Computed values

When hexagonal SrNiO3 (P63/mmc) (-3% uniaxial strain along [1-100]) is calculated with HSE06, the lattice parameter a is 5.279 Å, the lattice constant c is 4.746 Å, the mass per unit volume is 5.524 g/cc, the avg. NN distance rNN is 2.000 Å, the d_min(Sr–first shell) is 2.625 Å and the longest Sr bond length in the first coordination shell is 2.917 Å. In the lab, unstrained SrNiO3 (P63/mmc) shows a = 5.354, c = 4.856 Å (powder X-ray diffraction).

When orthorhombic Pd₁₀CdGaAs₂ (Pmmm) ((100) in-plane biaxial strain of -0.5%) is calculated with r²SCAN, the lattice parameter a is 4.006 Å, the lattice parameter b is 6.950 Å, the lattice constant c is 7.931 Å, the mass per unit volume is 10.50 g/cc, the avg. NN distance rNN is 2.566 Å and the d_min(Cd–first shell) is 2.820 Å.

When tetragonal WNi₈ (I4/mmm) is calculated with r²SCAN, the lattice parameter a is 7.461 Å, the lattice constant c is 3.535 Å, the mass per unit volume is 11.03 g/cc, the avg. NN distance rNN is 2.480 Å, the d_min(W–first shell) is 2.494 Å and the longest W bond length in the first coordination shell is 2.497 Å.

When trigonal Ge₂HgS₂Te (P-3m1) is calculated with r²SCAN, the lattice parameter a is 4.006 Å, the lattice constant c is 9.634 Å, the mass per unit volume is 6.667 g/cc, the avg. NN distance rNN is 2.764 Å, the d_min(S–first shell) is 2.709 Å and the longest S bond length in the first coordination shell is 2.811 Å.

We ran PBEsol on trigonal tin monocarbide (P3m1) and found that its lattice parameter a is 3.557 Å, its lattice constant c is 14.54 Å, its mass per unit volume is 6.814 g/cc, its avg. NN distance rNN is 2.178 Å and its shortest distance between tin and a neighbouring atom is 2.177 Å.

When trigonal lead borophosphate (P3₁21) (under 3 GPa pressure) is calculated with HSE06, the lattice parameter a is 6.869 Å, the lattice constant c is 6.832 Å, the mass per unit volume is 5.871 g/cc, the avg. NN distance rNN is 1.608 Å, the d_min(O–first shell) is 1.435 Å and the longest O bond length in the first coordination shell is 1.572 Å. In experiments on PbBPO5 (P3121) at ambient pressure, a = 6.91, c = 6.871 Å (X-ray diffraction).

When orthorhombic MnFe₅CoNi (Immm) is calculated with PBEsol, the lattice parameter a is 5.550 Å, the lattice parameter b is 5.622 Å, the lattice constant c is 5.624 Å, the mass per unit volume is 8.551 g/cc, the avg. NN distance rNN is 2.424 Å and the d_min(Fe–first shell) is 2.424 Å.

We ran r2SCAN+D3(BJ) on triclinic C₈H₆N₂O₂S₄ (P-1) and found that its lattice parameter a is 4.747 Å, its lattice parameter b is 5.447 Å, its lattice constant c is 10.60 Å, its mass per unit volume is 1.796 g/cc and its avg. NN distance rNN is 1.294 Å. In the lab, it shows a = 4.733, b = 5.627, c = 10.879 Å (single crystal, 298 K, single-crystal X-ray diffraction, on the paper's own axes).

When monoclinic Cu₂CdGeSe₂Te₂ (C2) is calculated with HSE06, the lattice parameter a is 12.94 Å, the lattice parameter b is 5.998 Å, the lattice constant c is 5.987 Å, the mass per unit volume is 5.793 g/cc, the avg. NN distance rNN is 2.495 Å and the cell angle beta (conventional cell) is 116.5 °.

When Li2MnBr5 (Cm) is calculated with PBEsol, the lattice parameter a is 10.17 Å, the lattice parameter b is 8.458 Å, the lattice constant c is 5.919 Å, the mass per unit volume is 3.732 g/cc, the avg. NN distance rNN is 2.472 Å and the cell angle beta (conventional cell) is 125.0 °.

When tetragonal Zr₈In₄Cd₃Ga (I4/mmm) (uniaxial strain ∥ [001]: -1.5%) is calculated with r²SCAN, the lattice parameter a is 6.318 Å, the lattice constant c is 17.02 Å, the mass per unit volume is 7.803 g/cc, the avg. NN distance rNN is 3.056 Å, the d_min(In–first shell) is 3.115 Å and the longest In bond length in the first coordination shell is 3.159 Å.

When CoPt3Al12 (P4/mmm) (-0.75% biaxial strain in the (001) plane) is calculated with r²SCAN, the lattice parameter a is 3.831 Å, the lattice constant c is 15.52 Å, the mass per unit volume is 7.054 g/cc, the avg. NN distance rNN is 2.684 Å, the d_min(Pt–first shell) is 2.709 Å and the longest Pt bond length in the first coordination shell is 2.797 Å.

When γ-magnesium dihydride (uniaxial strain ∥ [010]: -0.8%) is calculated with HSE06, the lattice parameter a is 4.485 Å, the lattice parameter b is 5.353 Å, the lattice constant c is 4.894 Å, the mass per unit volume is 1.488 g/cc, the avg. NN distance rNN is 1.900 Å and the d_min(H–first shell) is 1.900 Å. In the lab, MgH2 (Pbcn) shows a = 4.521, b = 5.438, c = 4.934 Å (295 K, powder diffraction, on the paper's own axes). In the lab, unstrained MgH2 (P42/mnm) shows a density of 1.45 g/cm³.

When In4AlN4Sb (R3m) (-2% biaxial strain in the (0001) plane) is calculated with r²SCAN, the lattice parameter a is 3.312 Å, the lattice constant c is 54.21 Å, the mass per unit volume is 6.422 g/cc, the avg. NN distance rNN is 2.132 Å, the d_min(Al–first shell) is 1.855 Å and the longest Al bond length in the first coordination shell is 1.988 Å.

When tetragonal MgPt₄PdSb (P4/mmm) is calculated with r²SCAN, the lattice parameter a is 3.963 Å, the lattice constant c is 7.539 Å, the mass per unit volume is 14.49 g/cc, the avg. NN distance rNN is 2.711 Å, the d_min(Sb–first shell) is 2.678 Å and the longest Sb bond length in the first coordination shell is 2.678 Å.

When hexagonal zirconium disulphide (P6₃mc) ((0001) in-plane biaxial strain of +1%) is calculated with HSE06+D3, the lattice parameter a is 3.699 Å, the lattice constant c is 12.07 Å, the mass per unit volume is 3.606 g/cc, the avg. NN distance rNN is 2.564 Å, the d_min(Zr–first shell) is 2.564 Å and the longest Zr bond length in the first coordination shell is 2.564 Å. As measured, unstrained ZrS2 (phase not stated) has a density of 3.87 g/cm³ (hexagonal).

We ran r²SCAN on tetragonal Ni₃PdPt₄Pb₄ (I4mm) ((100) in-plane biaxial strain of +3%) and found that its lattice parameter a is 5.609 Å, its lattice constant c is 13.74 Å, its mass per unit volume is 14.58 g/cc, its avg. NN distance rNN is 2.695 Å, its d_min(Pb–first shell) is 2.769 Å and its longest Pb bond length in the first coordination shell is 3.168 Å.

When MgHgSeTe (Pmm2) is calculated with PBEsol, the lattice parameter a is 4.451 Å, the lattice parameter b is 4.472 Å, the lattice constant c is 6.151 Å, the mass per unit volume is 5.853 g/cc and the avg. NN distance rNN is 2.662 Å.

We ran HSE06 on trigonal Rb₂KNb₃O₉ (P3m1) and found that its lattice parameter a is 5.733 Å, its lattice constant c is 7.065 Å, its mass per unit volume is 5.224 g/cc, its avg. NN distance rNN is 2.051 Å, its d_min(Nb–first shell) is 1.864 Å and its longest Nb bond length in the first coordination shell is 1.868 Å.

We ran PBEsol on tetragonal SmSF (P4/nmm) (under 8 GPa pressure) and found that its lattice parameter a is 3.760 Å, its lattice constant c is 6.675 Å, its mass per unit volume is 7.090 g/cc, its avg. NN distance rNN is 2.535 Å, its d_min(Sm–first shell) is 2.419 Å and its longest Sm bond length in the first coordination shell is 2.419 Å. In the lab, SmSF (P4/nmm) at ambient pressure shows a = 3.884, c = 6.88 Å (diffraction). In the lab, SmSF (tetragonal PbFCl type, P4/nmm) at ambient pressure shows a density of 6.49 g/cm³ (X-ray density).

When hexagonal chromium dinitride (P6₃/mmc) is calculated with r²SCAN, the lattice parameter a is 2.724 Å, the lattice constant c is 7.343 Å, the mass per unit volume is 5.631 g/cc and the avg. NN distance rNN is 1.542 Å. As measured, CrN2 (P63/mmc) has a = 2.747, c = 7.367 Å (synchrotron X-ray diffraction at 0.1 MPa).

We ran r²SCAN on orthorhombic Mn₆B₂Si (Immm) and found that its lattice parameter a is 6.647 Å, its lattice parameter b is 6.759 Å, its lattice constant c is 7.500 Å, its mass per unit volume is 7.477 g/cc, its avg. NN distance rNN is 2.068 Å and its d_min(Mn–first shell) is 2.028 Å.

When O3-lithium nickel dioxide is calculated with r²SCAN, the lattice parameter a is 2.856 Å, the lattice constant c is 14.07 Å, the mass per unit volume is 4.894 g/cc, the avg. NN distance rNN is 1.989 Å, the d_min(O–first shell) is 1.953 Å and the longest O bond length in the first coordination shell is 2.099 Å. As measured, it has a = 2.885, c = 14.2 Å (hexagonal layered) and a density of 4.7 g/cm³ (layered).

We ran r²SCAN on tetragonal BaNb₅O₈ (P4/m) and found that its lattice parameter a is 6.623 Å, its lattice constant c is 4.119 Å, its mass per unit volume is 6.709 g/cc and its avg. NN distance rNN is 2.131 Å.

When triclinic C₁₄H₄Te₁₂ (P-1) is calculated with r2SCAN+D3(BJ), the lattice parameter a is 6.871 Å, the lattice parameter b is 6.900 Å, the lattice constant c is 14.07 Å, the mass per unit volume is 4.517 g/cc, the avg. NN distance rNN is 1.576 Å and the d_min(H–first shell) is 1.087 Å.

We ran r2SCAN+D3(BJ) on monoclinic SnPt₂Se₆ (C2/m) (uniaxial strain ∥ [010]: -1%) and found that its lattice parameter a is 11.84 Å, its lattice parameter b is 3.709 Å, its lattice constant c is 10.39 Å, its mass per unit volume is 7.796 g/cc, its avg. NN distance rNN is 2.529 Å and its d_min(Pt–first shell) is 2.502 Å.

When monoclinic W₂Mo₂S₂Te₅Se (Cm) ((001) in-plane biaxial strain of +1.5%) is calculated with HSE06+D3, the lattice parameter a is 11.80 Å, the lattice parameter b is 6.834 Å, the lattice constant c is 8.126 Å, the mass per unit volume is 7.897 g/cc, the avg. NN distance rNN is 2.540 Å and the d_min(W–first shell) is 2.411 Å.

We ran r²SCAN on monoclinic Sn₄GeSi₃ (Cm) ((001) in-plane biaxial strain of +1.6%) and found that its lattice parameter a is 14.37 Å, its lattice parameter b is 4.327 Å, its lattice constant c is 7.337 Å, its mass per unit volume is 4.676 g/cc, its avg. NN distance rNN is 2.517 Å and its d_min(Si–first shell) is 2.378 Å.

When tetragonal Zr₃Fe₂Au (P4/mmm) is calculated with PBEsol, the lattice parameter a is 3.093 Å, the lattice constant c is 10.41 Å, the mass per unit volume is 9.711 g/cc and the avg. NN distance rNN is 2.748 Å.

When LiBa4Bi3O12 (Im-3m) (-1% uniaxial strain along [111]) is calculated with HSE06, the lattice parameter a is 8.468 Å, the mass per unit volume is 7.522 g/cc, the avg. NN distance rNN is 2.242 Å, the d_min(Ba–first shell) is 2.968 Å, the longest Ba bond length in the first coordination shell is 3.012 Å and the average transverse strain is 0.252 %.

When tetragonal gallium monoselenide (I4/mmm) is calculated with r²SCAN, the lattice parameter a is 3.938 Å, the lattice constant c is 10.55 Å, the mass per unit volume is 6.038 g/cc, the avg. NN distance rNN is 2.469 Å and the shortest distance between gallium and a neighbouring atom is 2.469 Å. Experimentally, GaSe (hexagonal, layered) has a density of 5.03 g/cm³.

We ran r²SCAN on C11b Cr₂Al (uniaxial strain ∥ [001]: +0.5%) and found that its lattice parameter a is 2.926 Å, its lattice constant c is 8.680 Å, its mass per unit volume is 5.855 g/cc, its avg. NN distance rNN is 2.443 Å, its d_min(Al–first shell) is 2.620 Å and its longest Al bond length in the first coordination shell is 2.926 Å. In the lab, unstrained Cr2Al (I4/mmm) shows a density of 5.633 g/cm³ (X-ray). In the lab, unstrained Cr2Al (MoSi2 type, I4/mmm) shows a = 3.01 Å.